According to PBEsol, PtNi7Ge2Si6 [Pm] ((010) plane strained biaxially by -1.2%) has a volume per atom of 12.5 Å^3/atom.

At the PBEsol level, MgHg3Se2Te2 [P3m1] shows a volume per atom of 31.3 Å^3/atom.

According to PBE, yttrium orthotantalate [P21] ((010) plane strained biaxially by +0.5%) has a volume per atom of 12.2 Å^3/atom. As measured, unstrained YTaO4 (P2/c) has a volume of 12.25 Å³/atom (diffraction).

At the MACE-MPA-0 (machine-learned potential) level, SrCaNi5Zn5 [Cmm2] (uniaxial strain ∥ [100]: -3%) shows a volume per atom of 15.8 Å^3/atom.